Relaxed structures from a DFT study of Ag on Hf's site in HfO2 (P21/c)

They can include metastable forms and reference structures, such as a clean host or a free molecule. Learned potentials proposed many of the starting structures, and made any amorphous part.

A periodic cell (AgHf23O48, charge -2, atomic moments summing to 1 μB), relaxed in r2SCAN with forces of up to 0.11 eV/Å left:
72
Lattice="5.9776 -5.1817 -5.2301 5.9776 5.1817 -5.2301 3.3847 0 10.4407" pbc="T T T"
O 8.443 0.845 -7.018
Hf 10.216 -0.216 -6.775
Hf 7.323 -2.831 -6.274
Hf 7.288 2.39 -6.307
O 9.032 -1.693 -6.062
O 10.859 1.231 -5.321
O 6.162 3.867 -5.189
O 11.358 -1.255 -5.089
O 6.222 -1.233 -5.111
O 8.051 -3.302 -4.447
O 8.033 1.748 -4.405
Hf 9.736 -2.369 -4.162
Hf 9.796 2.774 -4.159
Hf 6.873 0.21 -3.71
Hf 11.983 0.204 -3.695
O 8.626 -0.814 -3.422
O 5.297 1.251 -2.755
O 5.205 -3.811 -2.652
O 10.41 1.337 -2.721
O 5.833 -1.351 -2.51
O 10.907 -1.323 -2.476
O 5.619 3.665 -2.409
O 2.516 0.847 -1.808
O 7.609 0.858 -1.795
O 12.709 0.855 -1.805
O 7.666 -4.3 -1.658
Hf 4.23 -0.244 -1.546
Hf 9.331 -0.218 -1.521
Hf 14.464 -0.196 -1.523
Hf 6.437 -2.831 -1.103
Hf 6.422 2.344 -1.073
O 3.062 -1.756 -0.818
O 8.166 -1.724 -0.809
O 8.156 3.436 -0.816
O 4.87 1.235 -0.121
O 9.975 1.256 -0.113
O 5.374 -1.264 0.1
O 10.466 -1.254 0.123
O 7.163 -3.434 0.844
O 7.176 1.721 0.836
O 12.279 1.735 0.812
Hf 8.903 -2.382 1.088
Hf 8.893 2.809 1.082
Hf 5.997 0.204 1.535
Hf 11.116 0.22 1.533
Ag 0.975 0.078 1.612
O 2.798 -0.884 1.829
O 7.736 -0.859 1.796
O 12.82 -0.849 1.762
O 7.734 4.32 1.798
O 9.575 -3.874 2.443
O 4.455 1.343 2.497
O 9.53 1.347 2.493
O 5.009 -1.347 2.738
O 10.023 -1.345 2.726
O 10.057 3.846 2.697
O 6.755 0.872 3.421
Hf 3.361 -0.225 3.706
Hf 8.469 -0.228 3.703
Hf 5.59 -2.812 4.146
Hf 5.58 2.378 4.133
O 7.273 -1.698 4.418
O 7.262 3.481 4.407
O 8.997 -3.811 4.953
O 9.116 1.246 5.098
O 4.031 1.258 5.108
O 4.485 -1.256 5.333
O 6.332 1.718 6.026
Hf 8.089 -2.436 6.301
Hf 8.04 2.82 6.309
Hf 5.168 0.204 6.739
O 6.879 -0.9 7.02

A periodic cell (AgHf23O48, charge +1), relaxed in r2SCAN with forces of up to 0.35 eV/Å left:
72
Lattice="5.9776 -5.1817 -5.2301 5.9776 5.1817 -5.2301 3.3847 0 10.4407" pbc="T T T"
O 8.426 0.789 -7.023
Hf 10.213 -0.215 -6.783
Hf 7.306 2.326 -6.351
O 8.945 -1.847 -5.884
O 10.832 1.252 -5.297
O 6.189 3.834 -5.196
O 6.259 -1.303 -5.124
O 11.323 -1.244 -5.087
O 8.036 1.72 -4.446
Hf 9.753 2.759 -4.165
Hf 4.679 -2.404 -4.077
Hf 9.875 -2.316 -4.069
Hf 6.869 0.211 -3.719
Hf 11.997 0.238 -3.721
O 7.903 -3.464 -3.381
O 8.614 -0.861 -3.416
O 5.287 1.28 -2.742
O 10.45 1.345 -2.728
O 5.159 -3.776 -2.573
O 5.792 -1.286 -2.52
O 10.926 -1.312 -2.491
O 5.653 3.747 -2.437
O 7.9 -3.931 -2
O 7.643 0.942 -1.865
O 12.8 0.936 -1.886
O 2.447 0.868 -1.748
Hf 14.442 -0.246 -1.593
Hf 4.187 -0.199 -1.536
Hf 9.315 -0.189 -1.534
Hf 6.328 -2.745 -1.121
Hf 6.425 2.377 -1.119
O 3.032 -1.739 -0.817
O 8.074 -1.602 -0.785
O 8.111 3.573 -0.811
O 4.835 1.267 -0.105
O 9.996 1.279 -0.141
O 5.342 -1.267 0.096
O 10.445 -1.261 0.087
O 7.253 -3.595 0.594
O 7.198 1.697 0.764
O 12.335 1.673 0.776
Hf 8.862 -2.371 0.995
Ag 1.161 0.125 0.959
Hf 8.898 2.805 1.053
Hf 6.024 0.217 1.5
Hf 11.113 0.217 1.494
O 2.679 -0.856 1.801
O 7.666 -0.949 1.833
O 12.759 -0.936 1.848
O 7.698 4.262 1.824
O 9.534 -3.843 2.421
O 9.534 1.324 2.456
O 4.512 1.35 2.489
O 4.924 -1.329 2.727
O 9.996 -1.32 2.656
O 10.035 3.836 2.682
O 6.771 0.88 3.402
Hf 3.441 -0.24 3.687
Hf 8.438 -0.215 3.695
Hf 10.617 -2.702 3.962
Hf 5.611 -2.813 4.139
Hf 5.602 2.38 4.149
O 7.318 -1.73 4.45
O 7.276 3.506 4.455
O 9.239 -3.903 5.062
O 4.029 1.246 5.073
O 9.116 1.23 5.093
O 4.507 -1.263 5.319
O 6.321 1.709 6.038
Hf 8.03 2.811 6.357
Hf 5.144 0.202 6.735
O 6.844 -0.895 7.038

A periodic cell (AgHf47O96, charge +1), relaxed in r2SCAN with forces of up to 0.15 eV/Å left:
144
Lattice="-4.249 10.3634 -5.2171 -4.249 -10.3634 -5.2171 -6.8419 0 10.4537" pbc="T T T"
O -8.808 -1.439 -7.656
O -6.58 1.244 -7.193
O -6.86 -4.286 -7.032
Hf -10.223 -0.194 -6.763
Hf -8.067 -2.794 -6.307
Hf -8.142 2.447 -6.281
O -6.364 -1.62 -6.01
O -6.388 3.563 -5.957
O -4.377 -9.091 -5.354
O -4.498 -3.941 -5.332
O -4.476 1.229 -5.337
O -4.489 6.426 -5.333
O -9.625 1.263 -5.249
O -9.12 -1.247 -5.073
O -7.224 1.589 -4.568
O -7.281 -3.467 -4.419
O -7.298 6.879 -4.397
Hf -5.556 -7.58 -4.059
Hf -5.591 -2.367 -4.121
Hf -10.692 -2.349 -4.126
Hf -5.594 2.8 -4.148
Hf -5.594 7.992 -4.072
Hf -8.465 -4.958 -3.698
Hf -3.36 -4.961 -3.682
Hf -8.473 0.21 -3.683
Hf -3.368 0.214 -3.689
Hf -8.474 5.393 -3.66
Hf -3.373 5.385 -3.701
O -6.753 -6.066 -3.396
O -11.879 -0.854 -3.371
O -6.767 -0.899 -3.373
O -6.802 4.231 -3.359
O -10.032 -3.845 -2.724
O -4.93 -3.825 -2.717
O -10.047 1.327 -2.672
O -4.919 1.327 -2.726
O -4.942 6.45 -2.735
O -5.031 -8.913 -2.556
O -4.435 -6.436 -2.475
O -9.565 -1.325 -2.47
O -4.435 -1.324 -2.485
O -4.437 3.834 -2.489
O -9.582 3.833 -2.448
O -7.729 -4.294 -1.807
O -2.599 -4.271 -1.823
O -7.699 0.912 -1.83
O -2.593 0.879 -1.813
O -7.72 6.051 -1.793
O -12.888 0.879 -1.703
Hf -6.036 -5.377 -1.511
Hf -11.138 -0.208 -1.491
Hf -6.002 -0.217 -1.513
Hf -6.003 4.947 -1.512
Hf -8.898 -2.79 -1.082
Hf -3.793 -2.805 -1.071
Hf -8.894 2.36 -1.063
Hf -3.772 2.376 -1.077
Hf -8.884 7.558 -1.072
O -7.197 -6.884 -0.758
O -12.315 -1.72 -0.782
O -7.193 -1.704 -0.777
O -2.084 -1.711 -0.781
O -2.036 3.444 -0.791
O -7.2 3.466 -0.769
O -7.198 8.663 -0.774
O -12.358 3.354 -0.637
O -10.462 -3.918 -0.116
O -5.36 -3.931 -0.1
O -10.506 1.264 -0.058
O -5.342 1.264 -0.111
O -10.463 6.423 -0.099
O -5.359 6.444 -0.112
O -9.986 -6.425 0.123
O -4.888 -6.45 0.145
O -9.988 -1.258 0.133
O -4.877 -1.258 0.126
O -4.864 3.925 0.119
O -9.995 3.921 0.162
O -8.179 -8.642 0.848
O -13.268 -3.481 0.806
O -8.147 -3.478 0.816
O -8.155 1.702 0.813
O -3.018 1.708 0.807
O -8.156 6.916 0.825
Ag -14.179 0.117 0.988
Hf -6.463 -7.577 1.126
Hf -11.547 -2.418 1.074
Hf -6.43 -2.384 1.103
Hf -6.429 2.803 1.095
Hf -11.441 2.848 1.205
Hf -9.324 -4.957 1.524
Hf -9.306 0.2 1.541
Hf -4.22 0.222 1.537
Hf -9.301 5.418 1.542
O -12.657 -0.869 1.83
O -7.612 -0.892 1.825
O -2.533 -0.87 1.813
O -12.717 4.301 1.846
O -7.607 4.304 1.815
O -7.662 -6.108 1.893
O -13.402 1.702 1.885
O -10.886 -3.857 2.502
O -5.812 -3.884 2.52
O -10.829 1.337 2.531
O -5.802 1.327 2.499
O -10.884 6.511 2.506
O -10.443 -6.497 2.702
O -5.303 -1.356 2.732
O -5.291 3.84 2.729
O -10.421 9.024 2.725
O -10.42 -1.348 2.757
O -10.4 3.852 2.757
O -8.572 0.847 3.442
O -3.501 0.866 3.431
O -8.565 6.041 3.42
O -8.604 -4.362 3.455
Hf -12.031 -5.383 3.715
Hf -6.893 -5.428 3.743
Hf -11.904 -0.258 3.722
Hf -6.857 -0.228 3.709
Hf -12.009 4.975 3.735
Hf -6.844 4.962 3.692
Hf -9.842 -7.893 4.008
Hf -4.647 2.365 4.146
Hf -9.761 7.517 4.128
Hf -9.751 -2.838 4.163
Hf -9.742 2.356 4.162
O -8.042 -1.744 4.423
O -8.042 3.46 4.414
O -6.217 1.253 5.109
O -5.738 -1.258 5.349
O -10.89 9.015 5.281
O -10.809 -6.479 5.36
O -10.842 -1.28 5.352
O -10.863 3.898 5.353
O -9.011 -3.479 6.034
O -9.019 1.709 6.034
Hf -7.295 -2.39 6.308
Hf -7.321 2.815 6.28
Hf -5.096 0.204 6.758
O -8.491 -0.892 7.04
O -8.494 4.304 7.042
O -6.67 1.349 7.693
Hf -7.764 -0.253 8.892

A periodic cell (AgHf23O48, charge +1), relaxed in HSE06 with forces of up to 0.53 eV/Å left:
72
Lattice="5.9776 -5.1817 -5.2301 5.9776 5.1817 -5.2301 3.3847 0 10.4407" pbc="T T T"
O 8.427 0.79 -7.026
Hf 10.214 -0.214 -6.781
Hf 7.309 2.328 -6.353
O 8.951 -1.846 -5.885
O 10.832 1.255 -5.293
O 6.211 3.851 -5.179
O 6.257 -1.305 -5.127
O 11.321 -1.245 -5.088
O 8.037 1.717 -4.451
Hf 9.747 2.766 -4.163
Hf 4.682 -2.407 -4.075
Hf 9.87 -2.32 -4.067
Hf 6.87 0.211 -3.719
Hf 11.998 0.236 -3.719
O 7.905 -3.495 -3.403
O 8.613 -0.862 -3.413
O 5.288 1.282 -2.737
O 10.453 1.346 -2.725
O 5.166 -3.78 -2.574
O 5.792 -1.288 -2.522
O 10.924 -1.312 -2.491
O 5.659 3.753 -2.441
O 7.89 -3.93 -2.04
O 7.646 0.947 -1.87
O 12.806 0.945 -1.89
O 2.447 0.868 -1.744
Hf 14.446 -0.241 -1.587
Hf 4.19 -0.2 -1.535
Hf 9.314 -0.188 -1.535
Hf 6.328 -2.75 -1.12
Hf 6.422 2.379 -1.119
O 3.034 -1.74 -0.817
O 8.07 -1.603 -0.783
O 8.105 3.579 -0.804
O 4.837 1.266 -0.103
O 9.998 1.279 -0.138
O 5.339 -1.266 0.095
O 10.443 -1.26 0.084
O 7.26 -3.608 0.584
O 7.199 1.694 0.76
O 12.342 1.666 0.769
Hf 8.86 -2.373 0.994
Ag 1.165 0.124 0.951
Hf 8.896 2.805 1.053
Hf 6.021 0.217 1.501
Hf 11.113 0.216 1.493
O 7.66 -0.955 1.839
O 2.639 -0.854 1.796
O 7.696 4.257 1.835
O 12.755 -0.943 1.856
O 9.539 -3.841 2.425
O 4.51 1.349 2.492
O 9.536 1.325 2.458
O 4.907 -1.327 2.724
O 9.993 -1.318 2.653
O 10.033 3.838 2.683
O 6.772 0.884 3.399
Hf 3.425 -0.232 3.683
Hf 8.438 -0.213 3.694
Hf 10.624 -2.698 3.961
Hf 5.609 -2.808 4.139
Hf 5.603 2.382 4.152
O 7.318 -1.727 4.457
O 7.282 3.511 4.465
O 9.269 -3.916 5.082
O 4.029 1.247 5.075
O 9.118 1.236 5.094
O 4.5 -1.26 5.315
O 6.324 1.708 6.038
Hf 8.037 2.814 6.359
Hf 5.144 0.201 6.735
O 6.843 -0.898 7.041

A periodic cell (AgHf23O48, charge +1), relaxed in DD-RSH-CAM with forces of up to 0.39 eV/Å left:
72
Lattice="5.9776 -5.1817 -5.2301 5.9776 5.1817 -5.2301 3.3847 0 10.4407" pbc="T T T"
O 8.435 0.807 -7.044
Hf 10.21 -0.205 -6.781
Hf 7.311 2.331 -6.35
O 8.942 -1.838 -5.871
O 10.843 1.263 -5.293
O 6.208 3.845 -5.173
O 6.243 -1.307 -5.126
O 11.31 -1.241 -5.081
O 8.051 1.696 -4.469
Hf 9.746 2.762 -4.162
Hf 4.677 -2.407 -4.078
Hf 9.867 -2.317 -4.065
Hf 6.875 0.207 -3.721
Hf 12.002 0.238 -3.72
O 7.924 -3.526 -3.419
O 8.607 -0.871 -3.395
O 5.299 1.275 -2.743
O 10.465 1.343 -2.725
O 5.171 -3.774 -2.569
O 5.782 -1.288 -2.522
O 10.912 -1.311 -2.487
O 5.632 3.741 -2.429
O 7.896 -3.916 -2.063
O 7.649 0.954 -1.882
O 12.813 0.957 -1.903
O 2.456 0.881 -1.761
Hf 14.441 -0.239 -1.588
Hf 4.186 -0.195 -1.534
Hf 9.312 -0.182 -1.532
Hf 6.335 -2.744 -1.117
Hf 6.424 2.381 -1.117
O 3.029 -1.728 -0.801
O 8.069 -1.595 -0.77
O 8.1 3.584 -0.791
O 4.849 1.27 -0.106
O 10.01 1.283 -0.139
O 5.331 -1.266 0.095
O 10.432 -1.263 0.088
O 7.267 -3.614 0.572
O 7.206 1.685 0.748
O 12.351 1.654 0.752
Ag 1.171 0.108 0.946
Hf 8.856 -2.375 0.997
Hf 8.892 2.804 1.054
Hf 6.025 0.216 1.499
Hf 11.117 0.213 1.491
O 7.654 -0.962 1.849
O 2.614 -0.881 1.814
O 7.689 4.249 1.848
O 12.747 -0.954 1.87
O 9.551 -3.841 2.422
O 4.52 1.348 2.487
O 9.548 1.326 2.453
O 4.892 -1.321 2.725
O 9.983 -1.312 2.658
O 10.022 3.843 2.689
O 6.78 0.9 3.382
Hf 3.416 -0.228 3.682
Hf 8.434 -0.209 3.694
Hf 10.627 -2.694 3.958
Hf 5.612 -2.803 4.137
Hf 5.607 2.386 4.152
O 7.305 -1.71 4.47
O 7.278 3.522 4.479
O 9.294 -3.922 5.08
O 9.129 1.236 5.09
O 4.039 1.251 5.068
O 4.489 -1.262 5.319
O 6.329 1.695 6.023
Hf 8.029 2.809 6.361
Hf 5.145 0.198 6.734
O 6.836 -0.911 7.057
